Computed values

| formula | symmetry | case | functional | remark | theoretical width of the largest electronic gap close to E_F [eV] | theoretical E_gap (HOMO-LUMO) [eV] | experiment |
|---|---|---|---|---|---|---|---|
| ordered Cd₀.₅Zn₀.₅Se | #160 | substitutional gold on the cadmium site (Au_Cd), substitution level 1/7 | r²SCAN | doubtful: the moment doesn't fit the electron count, so bands are partly filled on this k-mesh | 0.696 | 0.000 | undoped Cd0.5Zn0.5Se (alloy, F-43m): band gap = 2.1 eV (experimental value quoted from Adachi's 2009 compilation) |
| Sn2S3Se | P3m1 | neutral H interstitial, 24-atom cell | PBE+D3(BJ) | - | 0.536 | 0.000 | - |
| AsGeSe | - | neutral arsenic monovacancy (V_As) in a sheet, periodic cell with 24 atoms | r²SCAN+D3(BJ) | - | 0.936 | 0.000 | - |
| Mg2GeO4 | P-3m1 | N substituting for O (site 1 of 2), 1 in 16 | SCAN | - | 2.721 | 0.000 | Mg2GeO4 (spinel, Fd-3m): optical gap = 5.1 eV (film, spectroscopic ellipsometry) |
| Ga₂O₅Si | #62 | - | PBE+D3 | - | 3.077 | 3.077 | - |
| InGa4AlP6 | P3m1 | - | PBE0 | - | 2.551 | 2.551 | - |
| ordered AlP₀.₅As₀.₅ | #115 | - | HSE06+D3(BJ) | - | 2.039 | 2.039 | - |
| Bi₂CaMg₂ | #164 | - | HSE06@PBE | - | 1.169 | 1.169 | - |